{"formula": "LiNi5 intermetallic", "sg": "C2/m, No. 12", "xc": "DFT (r2SCAN)", "magnetic moment per atom [μB per atom]": 0.53}
{"formula": "aluminum tantalum telluride AlTa4Te8", "sg": "F-43m, No. 216", "case": "(511) surface", "xc": "DFT (r2SCAN)", "surface formation energy [J/m2]": 0.37}
{"formula": "Ag2Au3Zn3 intermetallic", "sg": "P4mm, No. 99", "case": "(110) surface", "xc": "DFT (PBEsol)", "surface formation energy [J/m2]": 1.04}
{"formula": "Au3In2", "sg": "P-3m1", "xc": "DFT (r2SCAN)", "r.m.s. velocity on the Fermi surface [10⁵ m/s]": 12.09, "a-axis plasma energy ħω_p [eV]": 7.17, "ω_p,b [eV]": 7.17, "ħω_p,c [eV]": 6.25}
{"formula": "AgCu2AsTe4", "sg": "I-42m", "case": "(110) surface", "xc": "r2SCAN+rVV10", "surface formation energy [J/m2]": 0.41}
{"formula": "LaNi5Ge2", "sg": "Immm", "case": "(101) surface, no spin", "xc": "DFT (r2SCAN)", "WF [eV]": 4.19}
{"formula": "CuIn3Sb2Te2", "sg": "P-4m2, No. 115", "xc": "r2SCAN+rVV10", "magnetic moment per atom [μB per atom]": 0.00}
{"formula": "zinc beryllium sulfide Zn3BeS4", "sg": "I-42m, No. 121", "case": "temperature: 300", "xc": "DFT (r2SCAN)", "κ_ph ∥ c (300 K, BTE, r2SCAN) [W m-1 K-1]": 19.53}
{"formula": "ZnAl2 intermetallic", "sg": "P-3m1, No. 164", "xc": "r2SCAN+D4", "magnetic moment per atom [μB per atom]": 0.00}
{"formula": "silver zinc gallium telluride AgZnGaTe3", "sg": "Cm, No. 8", "xc": "DFT (r2SCAN)", "shear modulus [GPa]": 20, "Young's modulus of elasticity [GPa]": 52}
{"formula": "AgAs2In3S2", "sg": "P-4m2, No. 115", "xc": "r2SCAN+rVV10", "largest principal value of the r2SCAN BTE lattice thermal conductivity tensor at room temperature [W m-1 K-1]": 2.27}
{"formula": "lanthanum technetium iron silicide La2TcFeSi2", "sg": "P-4m2, No. 115", "xc": "DFT (r2SCAN)", "remark": "the magnetic order is undecided", "largest atom-resolved magnetic moment [Bohr magnetons]": 2.46, "J_s [T]": 0.18, "abs(P(E_F)) [%]": 34}
{"formula": "calcite-type ScBO3", "sg": "R-3c", "case": "temperature: 300", "xc": "hybrid DFT (HSE06)", "lattice thermal conductivity along the most conductive direction at room temperature from the Boltzmann transport equation with HSE06 [W m-1 K-1]": 18.81, "average lattice thermal conductivity without isotope scattering at room temperature from the Boltzmann transport equation using HSE06 [W m-1 K-1]": 18.66, "τ_4ph⁻¹/τ_tot⁻¹ for heat-carrying phonons at room temperature (HSE06, Boltzmann equation) [%]": 4.7, "MFP below which phonons contribute 50% of κ_lat at room temperature (HSE06, BTE) [nm]": 31.9, "a-axis lattice thermal conductivity at room temperature (BTE, HSE06) [W m-1 K-1]": 18.81, "b-axis lattice thermal conductivity at room temperature (HSE06, phonon BTE) [W m-1 K-1]": 18.81, "experiment": "thermal conductivity 23 W/(m K) (along c, 300 K, absolute steady-state longitudinal heat flow)"}
{"formula": "Mn5FeCo4 intermetallic", "sg": "P4/mmm, No. 123", "xc": "r2SCAN+DMFT at 600 K with a fixed double counting, paramagnetic, from the conductivity under 0.5 eV", "DMFT plasma energy from the partial conductivity sum rule with a cutoff of 0.5 eV [eV]": 4.52}
{"formula": "Th2CoC", "sg": "Cmcm", "xc": "DFT (r2SCAN)", "bulk resistivity at room temperature [μΩ-cm]": 47.0}
{"formula": "scandium carbide Sc3C2", "sg": "R-3m, No. 166", "xc": "r2SCAN+rVV10", "ω_p,b [eV]": 2.48, "ħω_p,c [eV]": 0.28, "ω_p (maximum over directions) [eV]": 2.48}
{"formula": "Cu2S3SiTeZn", "sg": "Cm, No. 8", "xc": "Boltzmann equation in r2SCAN", "r2SCAN BTE coherent share of κ_lat at room temperature [%]": 1.70, "κ_L,max/κ_L,min at room temperature (r2SCAN, BTE)": 1.27, "smallest principal value of the lattice thermal conductivity tensor at room temperature from the Boltzmann transport equation with r²SCAN [W m-1 K-1]": 5.11, "mean relative spectral width of the phonon modes at room temperature from Boltzmann transport theory at the r²SCAN level [%]": 2.92, "average lattice thermal conductivity at room temperature from the Boltzmann transport equation with r2SCAN [W m-1 K-1]": 5.65}
{"formula": "Ba2Cd17 intermetallic", "sg": "R-3m, No. 166", "xc": "Meep, on r2SCAN", "wire-grid polarisation extinction ratio for 248 nm light [dB]": 10.9, "TM transmittance of the wire-grid polarizer at 248 nm [%]": 41}
{"formula": "CrSbO4", "sg": "I41md", "xc": "r2SCAN+U", "magnetic moment per atom [μB per atom]": 0.00}
{"formula": "CoSc7Cl12", "sg": "R-3", "xc": "the Bethe-Salpeter equation (on r2SCAN's bands)", "lowest singlet exciton binding energy from the Bethe–Salpeter equation [eV]": 0.328, "singlet–triplet energy gap ΔE_ST [meV]": 26.8, "lowest bright exciton oscillator strength for optimally polarised light [per nm³]": 1.9, "total oscillator strength per unit volume of the lowest-energy bright exciton [per nm³]": 0.62, "energy of the first non-dark singlet exciton relative to the lowest singlet [meV]": 28, "energy offset ΔE of the lowest optically bright exciton from the lowest singlet state [meV]": 106}
{"formula": "In2SeTe2", "sg": "Cc, No. 9", "case": "temperature: 300", "xc": "hybrid DFT (HSE06)", "κ_L along c at room temperature (HSE06, phonon BTE) [W m-1 K-1]": 2.20}
{"formula": "Sc3SeS2", "sg": "Immm", "case": "compare: mixture", "xc": "PBEsol against the same mixture relaxed again", "energy above the competing phase assemblage at the GGA-PBEsol level [meV atom⁻¹]": 60}
{"formula": "calcium magnesium manganese oxide CaMg14MnO16", "sg": "P4/mmm, No. 123", "xc": "r2SCAN+U", "shear modulus [GPa]": 122, "Young's modulus of elasticity [GPa]": 292}
{"formula": "CaO7Sb3", "sg": "Pnma, No. 62", "xc": "DFT (r2SCAN)", "ρ_calc [g/cm³]": 5.31, "decomposition energy ΔE_d (compound minus competing phases) [meV atom⁻¹]": 234, "E_coh [eV/atom]": 4.37, "DOS(E_F) [per eV per atom]": 0.24}